Computed values

trigonal AcLi2NaP2 (space group P-3m1) | PBEsol+SOC | volume 19.7 Å³ per atom
tetragonal Hg4SSeTe2 (space group I-42m), -1.2% [110] uniaxial strain | DFT-PBEsol | volume 30.5 Å³ per atom
tetragonal Co2LaBGe (space group I4mm) | DFT-HSE06 | volume 15.1 Å³ per atom
rock salt hafnium nitride | r2SCAN+SOC | volume 11.6 Å³ per atom; vs experimental value: volume 11.53 Å³/atom (diffraction)
HfZrZnGa (space group I-4m2) | DFT (LDA) | volume 17.2 Å³ per atom
trigonal AlNaRb2F6 (space group P-3m1) | mBEEF | volume 17.3 Å³ per atom
cubic Pd2Au (space group Fm-3m) | SevenNet-0 (machine-learned potential) | volume 19.8 Å³ per atom
monoclinic In2AlCo6Sc3 (space group C2/m) | r2SCAN+rVV10 | volume 13.9 Å³ per atom
9R-barium ruthenate (space group R-3m) | BEEF-vdW | volume 14.3 Å³ per atom; vs experimental value: volume 13.78 Å³/atom (diffraction)
3R-tungsten disulfide, +3.6% [11-20] uniaxial strain | rev-vdW-DF2 | volume 18.3 Å³ per atom; vs experimental value: unstrained WS2 (R3m): volume 17.74 Å³/atom (diffraction)
rhombohedral Al2Ga2BAs5 (space group R3m), (10-10) in-plane biaxial strain of +1% | DFT-HSE06 | volume 21.4 Å³ per atom
rhombohedral Ga7N2P5 (space group R3m) | DFT-r2SCAN | volume 17.6 Å³ per atom
Cd3ZnSe4 (space group P-43m) | PET-MAD-S 1.6 (machine-learned potential) | volume 27.2 Å³ per atom
hexagonal Al3CoSc3Ge2 (space group P-62m), (10-10) in-plane biaxial strain of +0.5% | r2SCAN+rVV10 | volume 16.8 Å³ per atom
tetragonal BSi2As (space group I-42d), (001) in-plane biaxial strain of -0.75% | DFT-PBEsol | volume 16.0 Å³ per atom
triclinic HfPbSe3 (space group P-1) | PET-MAD-S 1.6 (machine-learned potential) | volume 28.7 Å³ per atom
Gadox (GOS) | DFT-PBEsol | volume 16.7 Å³ per atom; vs experimental value: volume 17.15 Å³/atom (293 K, diffraction)
tetragonal magnesium sulfate (space group I-4), -0.5% [001] uniaxial strain | DFT-PBEsol | volume 17.3 Å³ per atom; vs experimental value: unstrained MgSO4 (Pnma): volume 11.35 Å³/atom (293 K, diffraction)
trigonal Tl3Pd2 (space group P-3m1), (10-10) in-plane biaxial strain of -0.8% | PET-OMat-S (machine-learned potential) | volume 23.0 Å³ per atom
orthorhombic AuCs2F (space group Cmcm) | DFT-PBEsol | volume 32.9 Å³ per atom
orthorhombic nickel germanide, +2% [001] uniaxial strain | HSEsol | volume 12.9 Å³ per atom; vs experimental value: unstrained NiGe (Pnma): volume 13.40 Å³/atom (diffraction)
Cs2KZrOBr5 (space group I4mm) | WC | volume 34.6 Å³ per atom
wolframite-type magnesium tungstate (space group P2/c), (001) in-plane biaxial strain of +2% | DFT-PBEsol | volume 11.2 Å³ per atom; vs experimental value: unstrained MgWO4 (P2/c): volume 11.00 Å³/atom (diffraction)
Mg2Ga3AlO8 (space group R3m), -1.5% biaxial strain in the (0001) plane | DFT-PBEsol | volume 9.9 Å³ per atom